Formula; Space group; Case; Functional; Remark; Result; observed
Sb₂AsPO₁₀; C2; [001] axis strained uniaxially by -0.75%; revPBE+D3(BJ); -; reciprocal of the direction-averaged inverse hole effective mass 2.719 m0; -
PtPd; Fd3̄m; -; WC; doubtful: it includes the strain energy of another functional's geometry; energy per atom referenced to the R3̄m atomic arrangement 0.967 meV per atom; -
ordered Al₀.₇₅In₀.₂₅P; P4̄3m; [001] axis strained uniaxially by -1%; PBEsol; -; "density 3.082 g/cc; nearest-neighbor distance averaged over all atoms 2.394 Å; d_min(Al–first shell) 2.377 Å; d_max from Al to its first coordination shell 2.377 Å; average transverse strain 0.351 %"; -
Ru₆Ge₂Si; P6̄; -1% biaxial strain parallel to (0001); PW91; -; volume 14.2 Å3/atom; -
Cu₃Au₃Sn₂; P6̄m2; (101̄0) in-plane biaxial strain of +1.6%, no out-of-plane cell relaxation; PBEsol; doubtful; d_min(Au–first shell) 2.737 Å; -
MoSeTe; P-6m2; -; MS2; -; me* 0.69 m0; -
perovskite cesium cadmium fluoride; -; -; LDA; -; me* 0.38 m0; -
CaAu₅; P6/mmm; -; PBEsol; -; volume 20.1 Å3/atom; -
ordered MoSe₀.₅Te₁.₅; P6̄m2; -1% biaxial strain parallel to (0001); rev-vdW-DF2; doubtful: the k-points may have missed a band edge, or a crossing of bands; me* 0.59 m0; -
Ba₃HfO₅; I4/mcm; -; SevenNet-l3i5 (machine-learned potential); -; min. optical phonon freq. at Γ (imag. as negative) -114.8 cm^-1; -
silicon-III; -; -; PET-OMat-S (machine-learned potential); -; volume 18.4 Å3/atom; volume 18.26 Å³/atom (diffraction)
NbMoN₂; P4/mmm; -; PW91; -; "DOS within ~0.2 eV of EF 0.627 states/eV per atom; average vF 5.298 10⁵ m/s"; -
ordered YTa₀.₅Nb₀.₅O₄; C2; -; LDA; doubtful; me* 2.56 m0; -
YSc₂N₃; I4/mmm; -; PBEsol; -; volume 12.3 Å3/atom; -
SrPd₂Sb₂; P4/nmm; -; PET-MAD-S 1.6 (machine-learned potential); -; volume 23.4 Å3/atom; -
ordered GeS₀.₁₂₅Se₀.₈₇₅; Pm; [010] axis strained uniaxially by -1.2%; rev-vdW-DF2; -; "strain-induced change in total energy 0.557 meV per atom; uniaxial normal stress (compression negative) -0.635 GPa"; -